DFT results

GaCdInO₄ in R3m, No. 160, at 7.5 GPa by HSEsol -> calculated bandgap 2.31 eV
ordered GaTe₀.₅S₀.₅ in R-3m, No. 166 by PET-OMat-S (machine-learned potential) -> average volume per atom 22.3 Å3/atom
ScPd in Pm-3m by r2SCAN meta-GGA -> average DOS within approximately ±0.2 eV of the Fermi level 0.598 states/eV per atom, avg. Fermi velocity v_F 6.948 10⁵ m/s
Zr₃Si₃N₈ in C2, No. 5 by r2SCAN meta-GGA -> minimum first-shell distance around N 1.698 Å, distance from N to its farthest first-shell neighbor 1.849 Å
HfTiSi₂N₄O₂ in P1, No. 1 by LDA+U -> CBM effective mass 1.48 m₀
GeSc2S4 in I-4m2 by PET-OMat-S (machine-learned potential) -> average volume per atom 20.9 Å3/atom
ordered Sn₀.₅Si₀.₅O₂ in C2/m, No. 12 by mBJ -> CBM effective mass 0.37 m₀
Ti₃WSi₈ in Amm2, No. 38, -1% axial strain in the [100] direction by GGA-PBE -> average volume per atom 14.3 Å3/atom
ordered Ta₀.₅Nb₀.₅W in F-43m, No. 216, at 3 GPa by WC -> average DOS within approximately ±0.2 eV of the Fermi level 0.635 states/eV per atom, avg. Fermi velocity v_F 7.387 10⁵ m/s
antifluorite dilithium telluride, at 2 GPa by GGA-PBEsol -> length of lattice vector a 6.311 Å, crystallographic density D_x 3.739 g/cm3, average nearest-neighbour interatomic distance 2.733 Å, minimum first-shell distance around Li 2.733 Å, distance from Li to its farthest first-shell neighbor 2.733 Å, ΔV/V_0 -6.223 %; vs measured: Li2Te (antifluorite, Fm-3m) at ambient pressure: a = 6.517 Å; Li2Te (fluorite, Fm-3m) at ambient pressure: density = 3.39 g/cm³ (X-ray)
Cs₄SeS₄ in P-43m, No. 215 by r2SCAN meta-GGA (remark: doubtful) -> hole effective mass m_h* harmonically averaged over directions 7.014 m₀
Al3AsSb2 in P3m1 by GGA-PBE -> calculated bandgap 0.34 eV
Sc₂LaAlO₆ in R3, No. 146, at 12 GPa by GGA-PBE -> length of lattice vector a 5.320 Å, unit-cell edge length c 14.02 Å, crystallographic density D_x 5.100 g/cm3, average nearest-neighbour interatomic distance 1.995 Å, minimum first-shell distance around Al 1.918 Å, distance from Al to its farthest first-shell neighbor 1.987 Å
ordered Sn₀.₇₅Si₀.₂₅C in P-43m, No. 215, -1.6% equibiaxial strain in (001) by SevenNet-l3i5 (machine-learned potential) -> average volume per atom 14.5 Å3/atom
In₃Te₄ in Fd-3m, No. 227 by r2SCAN meta-GGA -> formation energy per atom -0.36 eV/atom
MgCd₂SnO₄ in Amm2, No. 38, -2% axial strain in the [010] direction by LAK -> CBM effective mass 0.36 m₀
CrCoCl₆ in R3, No. 146 by rev-vdW-DF2 -> largest single-site spin moment (m_max) 2.766 Bohr magnetons
LiSbF6 in R-3 by GGA-PBEsol -> lowest ω_opt(Γ) (< 0 if imaginary) 87.32 cm-1, ⟨ε_∞⟩ 2.076, n_avg (long-wavelength limit, mean over directions) 1.441, birefringence Δn (n_e − n_o) 0.001
BST 50/50 in P4/mmm, No. 123 by GGA-PBE -> length of lattice vector a 3.988 Å, unit-cell edge length c 7.972 Å, crystallographic density D_x 5.456 g/cm3, average nearest-neighbour interatomic distance 2.146 Å, minimum first-shell distance around Ti 1.951 Å, distance from Ti to its farthest first-shell neighbor 2.035 Å
MnPC in Pmm2, No. 25 by revTPSS -> average DOS within approximately ±0.2 eV of the Fermi level 0.420 states/eV per atom, spin polarization near the Fermi level -36.57 %, largest single-site spin moment (m_max) 3.221 Bohr magnetons
Mo₅B₂Si in I4/mcm, No. 140, at 20 GPa by AM05 -> average DOS within approximately ±0.4 eV of the Fermi level 0.567 states/eV per atom
Ga₅N₄As in R3m, No. 160 by GGA-PBE -> average volume per atom 14.0 Å3/atom
SbInSeTe2, sheet by HSEsol -> calculated bandgap 1.09 eV
LiBaGaP₂ in I-4m2, No. 119, +2% axial strain in the [001] direction by GLLB-SC -> calculated bandgap 1.67 eV
scandium monotelluride in Fm-3m, No. 225 by GGA-PBEsol -> crystallographic density D_x 5.887 g/cm3, average nearest-neighbour interatomic distance 2.898 Å, length of lattice vector a 5.796 Å, ⟨d_NN⟩ (Te site, 6-fold coordination) 2.898 Å; vs measured: ScTe (hexagonal, P63/mmc): density = 5.65 g/cm³ (298 K)
elemental selenium in C2/m, No. 12 by GGA-PBE -> average volume per atom 23.2 Å3/atom; vs measured: Se (P21/c): volume = 29.25 Å³/atom (150 K, diffraction)
In₂GaAlO₆ in R3, No. 146, +2% equibiaxial strain in (0001) by PW91 -> calculated bandgap 1.93 eV
goethite (HFeO₂), moments aligned ferromagnetically by GGA-PBE -> calculated bandgap 0.00 eV
Tl₂SbBi in P4/mmm, No. 123, +2% axial strain in the [001] direction by DFT-LDA -> average DOS within approximately ±0.2 eV of the Fermi level 0.537 states/eV per atom, avg. Fermi velocity v_F 6.552 10⁵ m/s, ΔE vs. the undeformed cell 1.336 meV atom⁻¹, uniaxial stress σ (positive in tension) 0.482 GPa
titanium orthosilicate in F-43m, No. 216, at 1.5 GPa by GGA-PBEsol -> lowest ω_opt(Γ) (< 0 if imaginary) -66.66 cm-1, ⟨ε_∞⟩ 2.589, n_avg (long-wavelength limit, mean over directions) 1.609, birefringence Δn (n_e − n_o) 0.000
ordered CoGe₀.₂₅Si₀.₇₅ in R3, No. 146, +0.75% equibiaxial strain in (0001) by HSEsol -> calculated bandgap 0.00 eV
iron monosilicide in P2₁3, No. 198, constrained to the RuSi lattice by GGA-PBE -> elastic stiffness constant C44 80.30 GPa, largest single-site spin moment (m_max) 1.190 Bohr magnetons, polycrystalline Poisson's ratio ν (Hill average) 0.132, aggregate compressional wave velocity V_P 5.243 km s⁻¹, isotropic aggregate V_S 3.414 km s⁻¹, Debye temperature from elastic constants 470.7 K; vs measured: unstrained FeSi (P213): C44 = 125.2 GPa (single crystal, 300 K), Debye temperature = 690 K (from elastic constants, ultrasonic elastic constants)